PBE gives Pt7NiGeSi7 (space group Pm) (-1.2% [010] uniaxial strain) a V/N of 15.1 Å3/atom.

PBE gives LuAg (space group Pm-3m) an elastic constant C44 of 39.31 GPa, a Poisson's ratio ν_H in the Hill approximation of 0.314, a longitudinal acoustic velocity (polycrystalline average) of 3.335 km/s, a polycrystalline transverse sound velocity of 1.737 km/s and a θ_D from elastic constants of 204.6 K.

PBEsol gives cubic RbGeBr3 (space group Pm-3m) (remark: doubtful) a frequency of the lowest Γ-point optical mode (negative values denote imaginary frequencies) of 23.02 cm^-1.

PBE gives Pb3CdSSe3 (space group R3m) (+2% (0001) biaxial strain, out-of-plane dimension fixed) a directional harmonic mean hole mass ⟨1/m_h*⟩⁻¹ of 0.244 m_0, a strain energy per atom of 7.656 meV atom⁻¹ and a ⟨σ_∥⟩ (tension positive) of 2.109 GPa.

PBE+D3(BJ) predicts that α-quartz GeO2 (space group P3121) has a Voigt–Reuss–Hill shear modulus of 27.46 GPa, a Young's modulus E in the Hill approximation of 68.16 GPa, an elastic constant C11 of 66.53 GPa, an elastic constant C12 of 24.08 GPa and an elastic constant C13 of 28.02 GPa. In the lab, it shows a C11 of 64 GPa (single crystal, Brillouin scattering), a C12 of 25.1 GPa (single crystal, Brillouin scattering) and a C13 of 32 GPa (single crystal, Brillouin scattering). In the lab, GeO2 (amorphous, vitreous) shows a shear modulus of 18.9 GPa (77 K) and a Young's modulus of 43.3 GPa (298 K).

PBE gives MgCo2O4 (space group Pmmn) (-1.2% (100) biaxial strain) a strain energy per atom of 3.088 meV atom⁻¹ and a ⟨σ_∥⟩ (tension positive) of -4.192 GPa.

SCAN predicts that La4PbSb2 (space group I-42d) (+2.4% (001) biaxial strain) (remark: doubtful: the average over energy may be far from the value at the Fermi level itself, and can even change the other way) has a density of electronic states g(E) within roughly 0.4 eV on either side of the Fermi level of 0.815 states/eV per atom.

PET-OMat-S (machine-learned potential) gives RuNiCu2 (space group P4/mmm) a frequency of the lowest Γ-point optical mode (negative values denote imaginary frequencies) of 164.4 cm^-1.